Simulation summary

According to vdW-DF2, Sc2FeRu (P4/mmm) has a N(E) within ~0.4 eV of EF of 1.137 states/eV per atom, an electron spin polarization in an energy window around EF of -55.86 % and a largest atomic spin magnetic moment of 1.379 μB.
When InBi (P4/nmm) is measured, the Debye temperature is 139.8 K (calorimetric, low-temperature specific heat). At the r2SCAN meta-GGA level, zincblende InBi shows a largest normal-mode wavenumber at the simulation cell's Brillouin-zone center of 144.4 cm^-1, a Poisson's ratio from the Hill-averaged bulk and shear moduli of 0.302, a longitudinal acoustic velocity (polycrystalline average) of 2.891 km/s, a polycrystalline transverse sound velocity of 1.540 km/s and a Debye temperature from elastic constants of 151.6 K.